Computed values

At the PBEsol level, Cd8S6TeSe (Pm) shows a ΔE_f of -0.58 eV atom⁻¹. According to SevenNet-l3i5 (machine-learned potential), Hf_Gd in gadolinium titanate pyrochlore (substitution level 1/8) has a substitution energy E_sub of 0.42 eV. At the PBEsol+DMFT level, a neutral O vacancy in K2FeO6I (Fm-3m) (40-atom cell) (remark: not the ground state) shows a max. long-lived d moment (PM state) of 4.673 Bohr magnetons and a maximum short-time (τ = 0) d-shell moment of 4.706 Bohr magnetons. According to LDA, Zr substituting for Y (site 2 of 2) in Y3Zn2Ga4 (C2/m) (1 in 9) has a density of states N(E) averaged over approximately E_F ± 0.4 eV of 0.487 states/eV per atom. According to r²SCAN, a neutral N vacancy (next to 2 Mo and 4 Ti) in Zr2Ti4MoN7 (P-1) (42-atom cell) has a density of states N(E) averaged over approximately E_F ± 0.4 eV of 0.349 states/eV per atom. At the r²SCAN level, a neutral Ta interstitial in TaSnPt2Se8 (Pm) (24-atom cell) shows a density of states N(E) averaged over approximately E_F ± 0.4 eV of 0.328 states/eV per atom. At the BEEF-vdW level, In2AlB3P3Sb3 (P31m) shows a highest Γ-point phonon frequency of the simulation cell of 636.9 cm⁻¹ and an alloy formation enthalpy from the P3m1 parent compounds InBPSb and AlBPSb of -4.084 meV atom⁻¹. According to r²SCAN, PdNiTiSiGe (Imm2) has a volume of 14.6 A^3/atom. At the PBEsol level, a (100) film of La5Ir2Zn5 (about 12 Å thick (on the ordered crystal's own axes), with Sm for the outermost La) (remark: doubtful: the cells may differ in a second way, such as a distortion that only some of them made, so their differences needn't come from the stated change) shows a work function φ of 2.77 eV. According to optB86b-vdW, a (101)-oriented surface of FeCaC (P4/nmm) (film thickness 12.6 Å) has a work function φ of 3.93 eV. According to HSE06, Sn_Ge^0 (site 1 of 3) in Si6Ge5Sn (P-4m2) (24-atom cell, chemical potentials of the pure elements) (remark: doubtful: it includes the strain energy of another functional's geometry) has a ΔE_f of 0.47 eV. At the r²SCAN level, a (11-20) film of Mg2LaZn2Sn2 (about 9 Å thick (on the ordered crystal's own axes), with Li for the outermost Mg) shows a work function φ of 3.70 eV. At the PBEsol level, a (100)-oriented surface of trirutile V2WO6 (film thickness 7.0 Å) shows a γ_surf of 0.99 J m⁻². According to PBEsol, Sc4Ge2O (I4/mmm) (remark: without LO-TO splitting) has a highest Γ-point phonon frequency of 594 cm⁻¹. According to LDA, a (10-10)-oriented surface of SnIrNp (P-62m) (film thickness 19.0 Å) has a density of states N(E) averaged over approximately E_F ± 0.2 eV of 2.708 states/eV per atom, a degree of spin polarisation around E_F of 83.85 % and a largest atomic spin magnetic moment of 3.406 Bohr magnetons. At the PBEsol level, Sc6SbSe5 (C2/m) shows a density of states N(E) averaged over approximately E_F ± 0.4 eV of 0.553 states/eV per atom. At the r2SCAN+D3(BJ) level, HfSnGe2O7 (C2) shows a ΔE_f of -2.24 eV atom⁻¹. At the vdW-DF level, H_i^0 in Al2RhZr6 (P-62m) (supercell of 27 atoms) shows a density of states N(E) averaged over approximately E_F ± 0.4 eV of 0.976 states/eV per atom. At the PET-OMat-S (machine-learned potential) level, a (0001)-oriented surface of Al2HfSc4 (R-3m) (film thickness 21.8 Å) shows a γ_surf of 1.09 J m⁻². At the PBEsol level, the (110) surface of WN (Pm-3m) (12.5 Å film) shows a γ_surf of 3.71 J m⁻². According to PBEsol, zirconium monosilicide (ZrSi) (C2/c) has a volume of 17.3 A^3/atom. In experiments on ZrSi (Cmcm), the volume is 17.49 Å³/atom (diffraction). At the r2SCAN+D3(BJ)-ATM level, a (110)-oriented surface of PdRhTi4 (P4/mmm) (film thickness 8.6 Å) shows a γ_surf of 2.41 J m⁻². According to r²SCAN, a (11-20)-oriented surface of V2CGe (R3m) (film thickness 7.4 Å) has a work function φ of 4.05 eV. According to HSE06, a neutral In interstitial in Ti5In3 (Cmmm) (32-atom cell) has a density of states N(E) averaged over approximately E_F ± 0.4 eV of 0.730 states/eV per atom. According to r²SCAN, Si_Al (11-fold site) in Al4Pt2Cr (C2/m) (substitution level 1/24) has a density of states N(E) averaged over approximately E_F ± 0.4 eV of 0.171 states/eV per atom, a degree of spin polarisation around E_F of -1.22 % and a largest atomic spin magnetic moment of 3.290 Bohr magnetons. According to PBEsol, a neutral Rh vacancy (site 2 of 3) in La2Rh4GaSn3 (P-4m2) (30-atom cell) has a density of states N(E) averaged over approximately E_F ± 0.4 eV of 0.652 states/eV per atom. According to rMS-RPBEl, V_Ir^0 (site 1 of 2) in Ir6TaZr (P4/mmm) (supercell of 32 atoms) has a density of states N(E) averaged over approximately E_F ± 0.4 eV of 0.648 states/eV per atom. According to HSE06, NbZr5C6 (C2/m) (remark: doubtful: it includes the strain energy of another functional's geometry) has a ΔE_f of -0.98 eV atom⁻¹. At the r²SCAN level, a (11-20)-oriented surface of Fe5Ge (P-3m1) (film thickness 6.0 Å) shows a calculated band gap of 0.00 eV. According to LDA, a (110) film of PdNi2Zn3 (about 8 Å thick, with Mn for the outermost Ni) (remark: doubtful) has a density of states N(E) averaged over approximately E_F ± 0.2 eV of 0.694 states/eV per atom. At the HSE06 level, a (100) thin film of Pt2MnZr (with a thickness of about 8 Å) shows a calculated band gap of 0.00 eV. At the r²SCAN level, a (110)-oriented surface of yttrium hexaboride (YB6) (Pm-3m) (film thickness 11.5 Å) shows a mean nearest-neighbour distance of 1.833 Å, a vertical distance between the film's topmost and bottommost nuclei of 10.41 Å and a shortest interatomic contact of 1.628 Å.